ReSTe [Pm] was studied in rev-vdW-DF2, where its density of states within about 0.4 eV of the Fermi level equals 0.344 states/eV per atom.

Within GGA-PBEsol, Ge3N4 [I-43d] (+2.4% strain along the [110] axis, no transverse cell relaxation) (remark: doubtful) is found to have a hole mass (harmonic mean over directions) of 1.464 m_e.

Within GGA-PBE, intermetallic CePtSn [Pnma] is found to have a magnetic moment of 0.12 μB per atom.

Within revPBE, LiMnPO4 [P-42c] is found to have a volume of 13.4 Å³ per atom. In the lab, LiMnPO4 (Pnma) shows a volume of 10.81 Å³/atom (diffraction).

orthorhombic SrH2 was studied in GGA-PBE, where its longest distance from H to its first shell of neighbours equals 3.041 Å.

Pb2MoO5 [C2/m] was studied in GGA-PBEsol, where its formation energy equals -1.70 eV per atom. In the lab, it shows a formation enthalpy of -1274 kJ/mol (298.15 K, solution calorimetry).

rubidium telluride (Rb2Te) [P63/mmc] (under an applied pressure of 4.5 GPa) was studied in GGA-PBE, where its electron effective mass equals 0.27 electron masses.

intermetallic SrCo2 [Fd-3m] was studied in r²SCAN, where its magnetic moment equals 0.92 μB per atom.

Within GGA-PBE, ordered In0.625Al0.375N [P3m1] (-1.6% (0001) biaxial strain) is found to have a strain normal to the (0001) plane of 0.947 %.

Within GGA-PBE, cristobalite-type BPO4 [I-4] (-2% (001) biaxial strain) is found to have an energy relative to the unstrained cell of 3.055 meV/atom and a mean in-plane stress, positive in tension of -1.776 GPa.

Within GGA-PBEsol, intermetallic MoRhIr2 [P3m1] is found to have a resistivity times mean free path, ρλ (in the basal plane) of 5.920 10⁻¹⁶ Ω m² and a resistivity times mean free path, ρλ (along c) of 8.595 10⁻¹⁶ Ω m².

Within PBEsol0, 2H-SnS2 [P-3m1] is found to have a calculated band gap of 2.59 eV. Measurements on it find a band gap of 2.34 eV (indirect absorption edge at 5-300 K).

Within MACE-MPA-0 (machine-learned potential), copper cadmium tin oxide (Cu2CdSnO4) [P-3m1] (+1.6% (11-20) biaxial strain) is found to have an energy relative to the unstrained cell of 4.420 meV/atom and a mean in-plane stress, positive in tension of 2.908 GPa.

Within GGA-PBEsol, ruthenium platinum nickel germanide (RuPtNi2Ge4) [Pm] (+1.2% (001) biaxial strain) is found to have a longest distance from Ni to its first shell of neighbours of 2.958 Å and a strain normal to the (001) plane of -1.430 %.

Within r²SCAN, lithium aluminum gallium oxide (Li4AlGa3O8) [P1] (+2.4% (001) biaxial strain) is found to have a calculated smallest direct gap of 4.234 eV.

Ga3AlP2As2 [Cm] was studied in GGA-PBE, where its volume equals 22.2 Å³ per atom.